## AlAsIn4Sb4 (Imm2)
PBEsol results
volume per atom: 32.0 Å³ per atom

## Cs3AgAuCl2Br3 (I4mm)
LDA results
volume per atom: 33.4 Å³ per atom

## thortveitite (Sc2Si2O7) (C2/m), -1.5% biaxial strain in the (100) plane
r2SCAN results
volume per atom: 11.3 Å³ per atom
experiment: unstrained Sc2Si2O7 (C2/m): volume 11.47 Å³/atom (diffraction)

## SrO2 (Cmcm), +1.5% uniaxial strain along [001]
PBEsol results
volume per atom: 17.2 Å³ per atom
experiment: unstrained SrO2 (I4/mmm): volume 13.76 Å³/atom (diffraction)

## L12 Ag3Mg (Pm-3m)
PET-OMAD-S (machine-learned potential) results
volume per atom: 16.9 Å³ per atom
experiment: volume 17.34 Å³/atom (diffraction)

## Al3Co3Li3Nb2V (Imm2)
r2SCAN results
volume per atom: 12.6 Å³ per atom

## SiTiY (P4/nmm)
PET-OMat-S (machine-learned potential) results
volume per atom: 20.6 Å³ per atom

## S2Ti (Pa-3)
r2SCAN+rVV10 results
volume per atom: 17.8 Å³ per atom
experiment: S2Ti (C2/m): volume 39.12 Å³/atom (diffraction)